First-principles data

With PBE, we obtain for Mo3Si4N9 [P-6m2] a magnetization M of 0.00 μB/atom.
In the lab, ZrI2 (α (β-MoTe2 type), P21/m) shows a band gap of 0.1 eV (approximate, electrical). With r2SCAN+rVV10, we obtain for ZrI2 [R-3] a calculated band-gap energy of 0.38 eV.
With r2SCAN+rVV10, we obtain for Ag2FeCl4 [Cmmm] a calculated band-gap energy of 0.83 eV.
With r2SCAN+U+rVV10, we obtain for double perovskite NiMnSc2O6 a theoretical density of 5.09 g/cm³ and an energy relative to competing phases of 12 meV atom⁻¹.
Calculations on Mo3O3Cl11 [P1] (element: Mo) with PBEsol+U+V (U and V by linear response) yield a band gap calculated with PBEsol+U+V of 0.77 eV.
With r²SCAN, we obtain for Sc2CuAl3 [P63/mmc] a V/N of 17.0 Å3/atom.
With r²SCAN, we obtain for Yb2CdPb [Fm-3m] a V/N of 27.3 Å3/atom.
With HSE06, we obtain for MnCuP [Pnma] a formation energy per atom of -0.43 eV atom⁻¹.
Calculations on TcMnSb [Cm] with r²SCAN yield a formation energy per atom of 0.04 eV atom⁻¹.
Calculations on LiVI3 [R3c] with r2SCAN+U+rVV10 yield a largest local moment of 2.70 Bohr magnetons, a magnetization of 0.24 T and an energy change from FM to the most stable non-FM ordering of 3 meV per magnetic atom.
With r²SCAN, we obtain for YCuTe2 [Pnma] a theoretical density of 5.95 g/cm³, an energy relative to competing phases of 33 meV atom⁻¹ and an atomization energy per atom of 4.19 eV atom⁻¹.
With HSE06, we obtain for K2CuNiCl6 [P21/c] a calculated smallest valence-to-conduction band separation at the same k-point of 2.46 eV.
Calculations on K2LiAsS4 [I-42m] with r2SCAN+rVV10 yield a V/N of 23.3 Å3/atom.
Calculations on RbNbCl6 [C2/c] with PBE yield a theoretical density of 2.29 g/cm³, an energy relative to competing phases of -24 meV atom⁻¹ and an atomization energy per atom of 3.59 eV atom⁻¹.
In experiments on GeAs2Te4 (trigonal, R-3m), the density is 6.26 g/cm³ (X-ray density). Calculations on GeAs2Te4 [R3m] with vdW-DF3-opt2 yield a theoretical density of 6.24 g/cm³ and an energy relative to competing phases of 2 meV atom⁻¹.
Calculations on Li5YO4 [C2/m] with r2SCANh yield a calculated band-gap energy of 5.93 eV.
Calculations on LaAlF6 [R-3m] with HSE06 yield a V/N of 11.6 Å3/atom.
Calculations on BaMg2F6 [P4/mmm] with r²SCAN yield a theoretical density of 3.89 g/cm³, an energy relative to competing phases of 39 meV atom⁻¹ and an atomization energy per atom of 5.12 eV atom⁻¹.
With r2SCAN+rVV10, we obtain for KIrS2 [P63/mmc] a formation energy per atom of -0.88 eV atom⁻¹.
With r²SCAN, we obtain for YCo2 [I41/amd] a theoretical density of 6.58 g/cm³, an atomization energy per atom of 4.58 eV atom⁻¹ and a total DOS at the Fermi energy of 0.734 per eV per atom.
Calculations on Sc5Mg3Rh2Cd2 [F-43m] with PBEsol yield a theoretical density of 4.86 g/cm³ and a total DOS at the Fermi energy of 0.78 per eV per atom.
Calculations on ordered VSe0.25S1.75 [P63mc] with r2SCAN+rVV10 yield a theoretical density of 3.87 g/cm³, an energy relative to competing phases of 34 meV atom⁻¹ and an atomization energy per atom of 4.69 eV atom⁻¹.
With r²SCAN, we obtain for GaAlAs2 [R3m] a theoretical density of 4.49 g/cm³, an energy relative to competing phases of 1 meV atom⁻¹ and an atomization energy per atom of 3.58 eV atom⁻¹.
Calculations on NaLiRe2O8 [C2] with r²SCAN yield a theoretical density of 5.39 g/cm³ and an atomization energy per atom of 5.33 eV atom⁻¹.
Calculations on K2Na2ZnAs2 [R-3m] with r²SCAN yield a magnetization M of 0.00 μB/atom.
Calculations on AgAl2Cl7 [Cc] with r2SCAN+rVV10 yield a formation energy per atom of -1.59 eV atom⁻¹.
With r2SCAN+rVV10, we obtain for CsPb2RhO6 [P-31m] a magnetization M of 0.00 μB/atom.
With PBE, we obtain for BaNiF2 [Fm-3m] (nonmagnetic calculation) a V/N of 16.6 Å3/atom.
In the lab, LaPtSn (Pnma) shows a volume of 23.63 Å³/atom (diffraction). Calculations on LaPtSn [P63/mmc] with r²SCAN yield a V/N of 25.0 Å3/atom.
With HSE06, we obtain for K2TeO3 [Cm] a calculated band-gap energy of 4.36 eV.
Calculations on CaZn2P2 [P-3m1] with DD-RSH-CAM with spin-orbit coupling yield an offset of the lowest direct gap above the band gap calculated with DD-RSH-CAM of 0.53 eV.
With HSE06, we obtain for phenakite-type Li2BeF4 a calculated band-gap energy of 9.99 eV.